DFT results

Within GGA-PBEsol, Mg3Hg4Pb (space group P4/mmm) is found to have a formation energy per atom of -0.22 eV atom⁻¹.
AgPbMgF5 (space group Pbcn) was studied in r²SCAN (remark: without LO-TO splitting), where its highest phonon wavenumber at q = 0 (without LO–TO splitting) equals 545 1/cm.
BaZn4 (space group I4/mmm) was studied in r²SCAN, where its formation energy per atom equals -0.19 eV atom⁻¹.
Within r²SCAN, Ni2P3S (space group P2_1) is found to have an atomic volume of 13.7 Å^3/atom.
In experiments on MgF2 (P42/mnm), the volume is 10.73 Å³/atom (diffraction). Within r2SCAN+rVV10, rutile MgF2 (space group P4_2/mnm) is found to have an atomic volume of 10.7 Å^3/atom.
In experiments on LiAlO2 (γ, P41212), the density is 2.55 g/cm³. LiAlO2 (space group P63mc) was studied in r²SCAN, where its mass density equals 3.37 g/cm³.
Within PET-OMAD, anharmonic (SCPH), on a structure that the potential relaxed and DFT didn't, MgNbNi2Sb2 (space group P-4m2) (temperature: 300) is found to have a lowest static phonon frequency in the supercell at 300 K (SCPH, machine-learned potential) of 58 1/cm, a lowest cell-doubling ω_static (SCPH, 300 K, MLIP) of 61 1/cm, an anharmonicity measure σ^A at 300 K (SCPH, MLIP) of 0.20, a MLIP-based SCPH lattice vibrational free energy at 300 K of -16.8 meV/atom and an onset temperature of phonon stability (SCPH, ML potential) of 0.0 K.
Cu2ZnTiTe4 (space group Pmn21) was studied in r²SCAN, where its total magnetic moment per atom equals 0.00 Bohr magnetons per atom.
CaTe3 (space group I4/mmm) was studied in r2SCAN+rVV10, where its total magnetic moment per atom equals 0.00 Bohr magnetons per atom.
Lu2RuZn (space group Fm-3m) was studied in r²SCAN, where its Drude plasma frequency calculated with r2SCAN equals 5.00 eV, its r2SCAN resistivity of a square wire of width 8 nm at 300 K equals 26.6 μΩ·cm, its electrical resistivity due to phonon scattering at 77 K, calculated with Ziman's formula and the r2SCAN functional equals 3.06 μΩ·cm, its phonon-limited temperature coefficient of resistivity α (r2SCAN, 300 K) equals 0.349 % per K, its Drude relaxation time at 300 K (r2SCAN) equals 12.3 fs and its ratio of the largest to the smallest principal resistivity calculated with r2SCAN equals 1.
Within r²SCAN, Li2PdP (space group R3m) is found to have a mass density of 4.25 g/cm³, an energy relative to the most stable decomposition products of 35 meV/atom and a DOS at E_F of 0.34 per eV per atom.
Within r²SCAN, Nb2TcBe (space group Fm-3m) is found to have a total magnetic moment per atom of 0.00 Bohr magnetons per atom.
Cs2PdICl5 (space group I4mm) was studied in r2SCAN+rVV10, where its wavenumber of the most intense Raman band equals 297 1/cm, its scattering efficiency S of the strongest band at Raman shifts above 50 cm⁻¹ equals 9778.0 10⁻⁹ per cm and steradian, its differential Raman cross-section per unit volume summed over all non-LO lines above 50 cm⁻¹ equals 32460.1 10⁻⁹ per cm and steradian, its area fraction of the most intense Raman band among all bands above 50 cm⁻¹ (excluding longitudinal modes) equals 30 % and its maximum zone-center phonon frequency without the nonanalytic correction equals 328 1/cm.
Within r²SCAN, Na3PO4 (space group Pmn2_1) (window: 50 350) (remark: with a line 89% as strong at 231 cm⁻¹) is found to have a position of the strongest infrared absorption line in the range 50 to 350 cm⁻¹ of 260 1/cm.
When SbI3 (R-3) is measured, the refractive index is 2.78 (at 589 nm, 298 K) and the size of the birefringence is 0.46 (single crystal, at 700 nm, 295 K, uniaxial negative). SbI3 (space group C2/m) was studied in r2SCAN, of the electrons alone, at long wavelengths, where its refraction index equals 2.397 and its Δn equals 0.606.
NaLaGeSe4 (space group I222) was studied in r2SCAN+rVV10, where its mass density equals 4.92 g/cm³, its energy relative to the most stable decomposition products equals 86 meV/atom and its E_coh equals 4.12 eV atom⁻¹.